CoMn [Pmma] / PET-OMat-S (machine-learned potential) / volume: 10.4 Å³ per atom
Nb2Ru [P-3m1] / DFT-PBEsol / lowest optical phonon at the zone centre (negative if imaginary): 168.2 cm⁻¹
Au2Ga2HfLa [P-6m2] / DFT-PBEsol (remark: without LO-TO splitting) / top optical phonon: 213 cm⁻¹
CGeSi3Sn5 [Cm], at 1 GPa / r2SCAN+SOC / volume: 24.5 Å³ per atom
BaO6Se2 [R3] / rVV10 (remark: doubtful) / hole mass (harmonic mean over directions): 1.940 m_e
Ag2S2Se2SiZn [C2] / DFT (r2SCAN) / volume: 22.4 Å³ per atom
Os6AlSi [P4/mmm] / PET-OMat-S (machine-learned potential) / volume: 14.2 Å³ per atom
PbSi2Sn3 [Imm2], +2.4% biaxial strain in the (100) plane / hybrid DFT (HSE06) / volume: 31.5 Å³ per atom
AgInNi4 [Cmmm] / hybrid DFT (HSE06) / energy of formation: 0.16 eV per atom
CaSeTe3Zn3 [R3m], +0.8% biaxial strain in the (0001) plane / hybrid DFT (HSE06) / calculated band gap: 2.20 eV
ordered In0.25Ga0.75P0.5As0.5 [Pm] / DFT-PBEsol (remark: without LO-TO splitting) / top optical phonon: 345 cm⁻¹
ordered Sc0.5In0.25Ga0.25N [R3m], +1.6% uniaxial strain along [0001] / DFT (r2SCAN) / energy relative to the unstrained cell: 3.350 meV/atom / uniaxial stress, positive in tension: 6.253 GPa
GdRu2 [Fd-3m] / hybrid DFT (HSE06) (remark: not the ground state) / net moment: 0.07 μB per atom [observed: GdRu2 (phase not stated): saturation moment per atom = 2.12 μB]
CdZnGaAl2 [I4mm] / DFT (LDA) / density of states within about 0.2 eV of the Fermi level: 0.244 states/eV per atom
LaNaO4Sn [P4/nmm] / r2SCAN+D3(BJ) (remark: without LO-TO splitting) / top optical phonon: 753 cm⁻¹
Se2Te2TiW [P-6m2] / TASK / calculated band gap: 0.00 eV
EuGe4Ir4Sr [Cmmm] / DFT (r2SCAN) / density of states within about 0.2 eV of the Fermi level: 0.455 states/eV per atom / spin polarisation near the Fermi level: 47.28 % / shear modulus (Hill average): 76.82 GPa / Young's modulus (Hill average): 188.3 GPa / largest spin moment on one atom: 6.815 μB / Poisson's ratio (Hill average): 0.226
Nb3Ni4V [I4mm] / DFT (LDA) / density of states within about 0.4 eV of the Fermi level: 0.828 states/eV per atom
α-CW, -3% biaxial strain in the (11-20) plane / DFT-PBEsol / lowest optical phonon at the zone centre (negative if imaginary): 662.3 cm⁻¹
wurtz-stannite Cu2S4SiZn, +0.75% uniaxial strain along [001] / DFT (r2SCAN) / lattice constant a: 7.299 Å / lattice constant b: 6.398 Å / lattice constant c: 6.161 Å / density: 4.026 g/cm³ / mean distance to the nearest neighbour: 2.202 Å / shortest distance from Zn to its first shell of neighbours: 2.322 Å [observed: Cu2S4SiZn (Pmn21): a = 7.437, b = 6.4, c = 6.139 Å (296 K, diffraction, on the paper's own axes); unstrained Cu2S4SiZn (orthorhombic wurtz-stannite, Pmn21): density = 3.94 g/cm³ (observed)]
O3Pb2 [P2_1/c] / DFT-PBEsol / lowest optical phonon at the zone centre (negative if imaginary): 40.84 cm⁻¹
Nb4Mo3Pt [Pmmm] / HSEsol / calculated band gap: 0.00 eV
O9Se4 [R-3], -3% biaxial strain in the (0001) plane / r2SCAN+D3(BJ) / lattice constant a: 8.715 Å / lattice constant c: 14.22 Å / density: 4.898 g/cm³ / mean distance to the nearest neighbour: 1.732 Å / shortest distance from Se to its first shell of neighbours: 1.697 Å / longest distance from Se to its first shell of neighbours: 1.864 Å
ZnPb2I6 [C2/m] / MS0 / mean electron mass: 0.51 electron masses